{"formula": "HgAg2SiTeS3", "sg": "Cm, No. 8", "xc": "r2SCAN+rVV10", "mean atomic volume [Å³ per atom]": 24}
{"formula": "ZrPd", "sg": "Cmcm", "xc": "optB86b-vdW", "mean atomic volume [Å³ per atom]": 19}
{"formula": "Nb8SrO14", "sg": "Pbam, No. 55", "lab value": "volume 12.34 Å³/atom (diffraction)", "xc": "r²SCAN", "mean atomic volume [Å³ per atom]": 12}
{"formula": "Hf3GeC", "sg": "Cmcm, No. 63", "xc": "r²SCAN", "mean atomic volume [Å³ per atom]": 17}